[rev-vdW-DF2] MoSSe [Cm]: average volume per atom = 19 Å^3/atom
[PBE] CoCuGeSi [Pmn2₁]: average volume per atom = 13 Å^3/atom
[r2SCAN] ordered Sn₀.₂₅Ge₀.₅Si₀.₂₅O₂ [Pmmm]: average volume per atom = 10 Å^3/atom
[PBE+D3(BJ)] ordered HfSeTe₀.₇₅S₀.₂₅ [P3m1]: average volume per atom = 26 Å^3/atom
[TPSS] AlIn3Sb3N [R3m]: average volume per atom = 28 Å^3/atom
[MACE-MPA-0+D3(BJ) (machine-learned potential)] WMo₂S₆ [Cm]: average volume per atom = 18 Å^3/atom
[r2SCAN] KTl2Li3I3Br3 [Cm]: average volume per atom = 32 Å^3/atom
[PET-MAD-S 1.6 (machine-learned potential)] Li₃Au₂F₅ [Immm] (remark: doubtful: it relaxed to a cell whose proportions differ from the given one's by over 8%): average volume per atom = 10 Å^3/atom
[GFN1-xTB (tight binding)] NbWS₂Se₂ [Pmm2]: average volume per atom = 17 Å^3/atom
[PBE] TaNb2AlCN3 [Pmm2]: average volume per atom = 10 Å^3/atom
[Stillinger-Weber (force field)] ordered Cd₀.₇₅Zn₀.₂₅Se₀.₂₅S₀.₂₅Te₀.₅ [Cm]: average volume per atom = 29 Å^3/atom
[EAM (force field)] Fe₂Co₃ [I4/mmm]: average volume per atom = 11 Å^3/atom
[PBEsol] LaBiAl2O6 [P42/mcm]: average volume per atom = 11 Å^3/atom
[PBE] ordered Hf₀.₅Ti₀.₅VO₄ [Immm]: average volume per atom = 11 Å^3/atom
[MACE-MPA-0+D3(BJ) (machine-learned potential)] Sn₃S₂Se₄ [C2/m]: average volume per atom = 24 Å^3/atom
[PBE] InGa2N3 [Cmc21]: average volume per atom = 13 Å^3/atom
[PET-MAD-S 1.6 (machine-learned potential)] dicesium oxide (Cs₂O) [Pnnm]: average volume per atom = 32 Å^3/atom [experimental value: Cs2O (R-3m): volume 33.10 Å³/atom (diffraction)]
[r2SCAN+D3(BJ)] sodium hydride (NaH) [Fm3̄m]: average volume per atom = 13 Å^3/atom [experimental value: volume 14.53 Å³/atom (diffraction)]
[PET-OMat-S+D3(BJ) (machine-learned potential)] ordered InP₀.₈Sb₀.₂ [R3m]: average volume per atom = 27 Å^3/atom
[LDA] Ga₄Al₂P₃Sb₃ [Cm]: average volume per atom = 24 Å^3/atom
[r2SCAN] ordered Sc₀.₆Al₀.₁Ga₀.₃N [Amm2]: average volume per atom = 11 Å^3/atom
[PET-OMat-S (machine-learned potential)] Li₂CdSiGe₂ [R3m]: average volume per atom = 19 Å^3/atom
[MACE-MPA-0 (machine-learned potential)] aluminum orthoniobate (AlNbO₄) [Cmc2₁]: average volume per atom = 12 Å^3/atom
[PBEsol] ordered Cd₀.₂₅Hg₀.₂₅Zn₀.₅Se₀.₅Te₀.₅ [Pmm2]: average volume per atom = 28 Å^3/atom